{"compound": "SrZrAs₂O₈", "space_group": "C2/m", "method": "PET-OMAD-S+D3(BJ) (machine-learned potential)", "average volume per atom [Å³ per atom]": 15}
{"compound": "BaCo2Si2", "space_group": "I4/mmm", "method": "PET-OMat-S (machine-learned potential)", "enthalpy of formation [eV per atom]": -0.5}
{"compound": "MoVSi₂", "space_group": "P2/m", "system": "on the lattice of TiVSi2", "method": "r²SCAN", "electronic DOS in a window of about ±0.2 eV centered on the Fermi energy [states/eV per atom]": 0.680, "average electron speed at the Fermi level [10⁵ m/s]": 5.445}
{"compound": "SnHg₃Se₂Te₂", "space_group": "Fmm2", "method": "r²SCAN", "average volume per atom [Å³ per atom]": 27}
{"compound": "NiCu2", "space_group": "I4/mmm", "system": "-1.6% uniaxial strain along [110]", "method": "r²SCAN", "length of lattice vector a [Å]": 2.486, "lattice parameter c [Å]": 10.69, "ρ [g/cc]": 9.341, "average distance from each atom to its closest neighbor [Å]": 2.473, "minimum first-shell distance around Cu [Å]": 2.473, "distance from copper to the furthest atom in its first coordination sphere [Å]": 2.549}
{"compound": "BeS", "space_group": "P4₂/mnm", "measured": "BeS (F-43m): band gap = 5.5 eV", "method": "HSE", "theoretical bandgap energy [eV]": 4.3}
{"compound": "Sr₃Ti₂SnO₉", "space_group": "P3̄m1", "method": "rigid-ion Morse (force field)", "average volume per atom [Å³ per atom]": 13}
{"compound": "NaIrTe2", "space_group": "P63/mmc", "method": "r²SCAN", "remark": "doubtful: two programs disagree under PBEsol", "enthalpy of formation [eV per atom]": -0.5}
{"compound": "Na₂AcLuSe₄", "space_group": "P2/m", "method": "rMS-RPBEl", "enthalpy of formation [eV per atom]": -1.7}
{"compound": "AsSeI", "space_group": "P21/m", "measured": "AsSeI (P21/c): volume = 30.09 Å³/atom (diffraction)", "method": "MACE-MPA-0+D3(BJ) (machine-learned potential)", "average volume per atom [Å³ per atom]": 30}
{"compound": "ScSi₂NbO₈", "space_group": "I4̄m2", "method": "TASK", "theoretical min. direct gap [eV]": 3.904}
{"compound": "Ti4NiGaC2", "space_group": "P-6m2", "method": "r²SCAN", "ρ [g/cc]": 5.543, "average distance from each atom to its closest neighbor [Å]": 2.254, "length of lattice vector a [Å]": 3.041, "lattice parameter c [Å]": 12.87, "⟨d⟩ from the Ti site to its 3 NNs [Å]": 2.118}
{"compound": "TiAgCu₄", "space_group": "F4̄3m", "method": "GGA-PBEsol", "electronic DOS in a window of about ±0.2 eV centered on the Fermi energy [states/eV per atom]": 0.693, "G_Hill [GPa]": 70.92, "Hill-averaged Young's modulus [GPa]": 185.1, "elastic constant C11 [GPa]": 238.3, "elastic constant C12 [GPa]": 117.8, "elastic constant C44 [GPa]": 79.08}
{"compound": "wolframite-type ScNbO4", "space_group": "P2/c", "method": "r²SCAN", "⟨d⟩ from the Sc site to its 6 NNs [Å]": 2.125}
{"compound": "BaMgIn₂Ge", "space_group": "Imm2", "method": "optB86b-vdW", "theoretical bandgap energy [eV]": 0.0}
{"compound": "Si₂GeSn", "space_group": "R3m", "system": "+0.8% biaxial strain in the (0001) plane", "method": "HSE", "theoretical min. direct gap [eV]": 0.472}
{"compound": "Hg2Mg3ZnS4Se2", "space_group": "Pm", "method": "HSE", "average volume per atom [Å³ per atom]": 24}
{"compound": "beta-Al2TiO5", "space_group": "Cmcm", "system": "+1.2% uniaxial strain along [010]", "method": "r²SCAN+D3(BJ)-ATM", "theoretical min. direct gap [eV]": 3.712}
{"compound": "wurtzite BeTe", "method": "GGA-PBEsol", "average volume per atom [Å³ per atom]": 22}
{"compound": "SrAlSi", "space_group": "Cmcm", "system": "on the lattice of CaAlSi", "method": "optB86b-vdW", "electronic DOS in a window of about ±0.2 eV centered on the Fermi energy [states/eV per atom]": 0.506}
{"compound": "CaLaAsS", "space_group": "R3m", "method": "PET-OMAD-S (machine-learned potential)", "enthalpy of formation [eV per atom]": -1.8}
{"compound": "Nb2MoCu", "space_group": "P4/mmm", "method": "GGA-PBEsol", "average volume per atom [Å³ per atom]": 16}
{"compound": "NaPS₂", "space_group": "C2/c", "method": "HSE", "theoretical min. direct gap [eV]": 2.217}
{"compound": "Al₄NPAs₂", "space_group": "P4̄2m", "system": "+2% biaxial strain in the (001) plane", "method": "GFN1-xTB (tight binding)", "lowest zone-center optical phonon frequency (negative if imaginary) [cm-1]": 80.22}
{"compound": "CuNi₂Al₃", "space_group": "P4/mmm", "method": "GGA-PBEsol", "electronic DOS in a window of about ±0.2 eV centered on the Fermi energy [states/eV per atom]": 0.317, "G_Hill [GPa]": 70.78, "Hill-averaged Young's modulus [GPa]": 184.7, "elastic constant C11 [GPa]": 200.1, "elastic constant C12 [GPa]": 146.9, "elastic constant C13 [GPa]": 131.1}
{"compound": "AgMn₂GaTe₄", "space_group": "I4̄2m", "system": "on the lattice of AgMn2InTe4", "method": "LDA", "theoretical bandgap energy [eV]": 0.9}
{"compound": "RbNaAg2Se2", "space_group": "P-3m1", "method": "GGA-PBEsol", "average volume per atom [Å³ per atom]": 25}
{"compound": "Ca₃PbS₄", "space_group": "P4/mmm", "method": "GGA-PBEsol", "lowest zone-center optical phonon frequency (negative if imaginary) [cm-1]": 52.35}
{"compound": "InSbO₄", "space_group": "Cmcm", "method": "GGA-PBEsol", "lowest zone-center optical phonon frequency (negative if imaginary) [cm-1]": 92.31}
{"compound": "Sn₂PtS₃Se₃", "space_group": "P3m1", "system": "+1.2% uniaxial strain along [0001]", "method": "r²SCAN+D3(BJ)", "energy difference ΔE with respect to the unstrained lattice [meV/atom]": 0.248, "uniaxial stress (tension positive) [GPa]": 0.284}
{"compound": "PtTeF₂", "space_group": "P2₁/m", "method": "DSH", "theoretical min. direct gap [eV]": 2.514}
{"compound": "ScRuNiAl", "space_group": "F-43m", "method": "r²SCAN", "average volume per atom [Å³ per atom]": 14}